DFT results

Q: What does PBE+D3(BJ) give for a 2D sheet of Zn2PBr in P3m1 (4-layer stack)?
A: The theoretical E_g is 0.0 eV.

Q: What does vdW-DF-C09 give for BaZrAl4Si3Ge in Pm?
A: The theoretical E_g is 0.0 eV.

Task: estimate the LDA result for a 2D sheet of MoSSe in Pm (2-layer stack).
Answer: theoretical E_g 0.9 eV
As measured, MoSSe (P3m1) has a band gap of 1.96 eV (film, 1 layer, 13 K, scanning tunnelling spectroscopy).

Task: estimate the PBE+D3(BJ) result for a 2D sheet of Mo2S3Se in Pm (2-layer stack).
Answer: theoretical E_g 1.2 eV
When Mo2S3Se (alloy, P63/mmc) is measured, the optical gap is 1.79 eV (1 layer, photoluminescence).